Computed values

With r²SCAN+U, we obtain for rock-salt CoO (space group Fm-3m) a net magnetization of 0.00 Bohr magnetons per atom.
Calculations on tetragonal Cr2TcO6 (space group P42/mnm) with hybrid DFT (HSE06) yield a bandgap calculated with the HSE06 hybrid functional of 0.19 eV.
With DFT (r2SCAN), we obtain for CaAl2Ge2 (space group P-3m1) an E_form of -0.48 eV atom⁻¹.
Calculations on monoclinic ScCrF5 (space group C2/c) with r²SCAN+rVV10 yield a mass per unit volume of 3.23 g/cm³, an E_hull (compound itself excluded from the hull) of 55 meV per atom and an energy of cohesion of 5.36 eV atom⁻¹.
Calculations on Y2Fe17C3 (space group R-3m) with DFT (r2SCAN) yield a volume of 12.5 Å³/atom.
With the learned potential PET-MAD, at its own relaxed structure and not DFT's, we obtain for Rb2Cu2ClF5 (space group Pbam) a volume V after geometry optimisation with a machine-learned force field of 16.71 Å³/atom, a MLFF-predicted E_form after MLFF relaxation of -2.088 eV atom⁻¹ and a MLIP energy above competing phases (MLIP-relaxed structures) of 82 meV per atom.
Calculations on rhombohedral Pt2Al5O10H3 (space group R-3m) with DFT (PBE) yield an E_form of -2.13 eV atom⁻¹.
Calculations on trigonal Li3CrF6 (space group P-31m) with r²SCAN+U yield an E_form of -3.06 eV atom⁻¹.
Calculations on hexagonal SrMn4Bi5 (space group P-6m2) with DFT (r2SCAN) (remark: the magnetic order is undecided) yield a largest atom-resolved magnetic moment of 4.15 μB, a saturation magnetisation μ_0M_s of 0.66 T, an abs(P(EF)) of 57 % and an E(lowest non-FM order) − E(FM) of 4 meV per magnetic atom.
With DFT (r2SCAN), we obtain for monoclinic Y2ScRhSe6 (space group P21/c) an E_form of -1.64 eV atom⁻¹.
With r²SCAN+U, we obtain for tetragonal CsNiF4 (space group P4/mmm) a mass per unit volume of 4.76 g/cm³, an E_hull (compound itself excluded from the hull) of 66 meV per atom and a N(EF) of 0.09 per eV per atom.
Calculations on orthorhombic Ni2RuSe6 (space group Pca21) (transition: Néel) with r²SCAN linear response, Monte Carlo yield a linear-response Néel temperature TN of 121 K.
With r²SCAN+rVV10, we obtain for orthorhombic BiPd2AuO6 (space group Cmmm) a net magnetization of 0.00 Bohr magnetons per atom.
With DFT (r2SCAN), we obtain for rock-salt RbCl (space group Fm-3m) a bulk modulus of 17 GPa. Experimentally, it has a bulk modulus of 16.3 GPa (295 K, average of room-temperature measurements in Landolt-Börnstein).
With DFT (r2SCAN), we obtain for LiGaS2 (space group I-42d) a volume of 20.0 Å³/atom. When LiGaS2 (Pna21) is measured, the volume is 20.01 Å³/atom (diffraction).
Calculations on orthorhombic LiSrLa3FeO8 (space group Amm2) with r²SCAN+U yield a mass per unit volume of 6.29 g/cm³ and an E_hull (compound itself excluded from the hull) of -27 meV per atom.
With G0W0 with spin-orbit coupling, we obtain for trigonal BaHfWO6 (space group P312) a computed energy band gap of 5.33 eV.
With DFT (PBE), we obtain for rock-salt ZnTe (space group Fm-3m) a net magnetization of 0.00 Bohr magnetons per atom.
With r²SCAN+U+rVV10, we obtain for monoclinic NiW2Cl8 (space group C2/m) a largest atom-resolved magnetic moment of 1.86 μB and a saturation magnetisation μ_0M_s of 0.00 T.
Calculations on ErAgP2Se6 (space group P-31c) with r²SCAN+rVV10 yield a mass per unit volume of 5.35 g/cm³ and an E_hull (compound itself excluded from the hull) of -26 meV per atom.
Calculations on orthorhombic Mn3FeO4 (space group I222) with r²SCAN+U (remark: the magnetic order is undecided) yield a largest atom-resolved magnetic moment of 4.01 μB and a saturation magnetisation μ_0M_s of 0.00 T.
Calculations on orthorhombic Ca3SnH2 (space group Cmcm) with DFT (r2SCAN) yield an E_hull (compound itself excluded from the hull) of -30 meV per atom.
With DFT (r2SCAN), we obtain for monoclinic SrNi2AlO6 (space group C2/m) (remark: the magnetic order is undecided) a net magnetization of 0.10 Bohr magnetons per atom.
Calculations on a (112) slab of tetragonal LaNi2B2C (space group I4/mmm) (spin-paired calculation) with DFT (r2SCAN) yield a workfunction of 3.43 eV.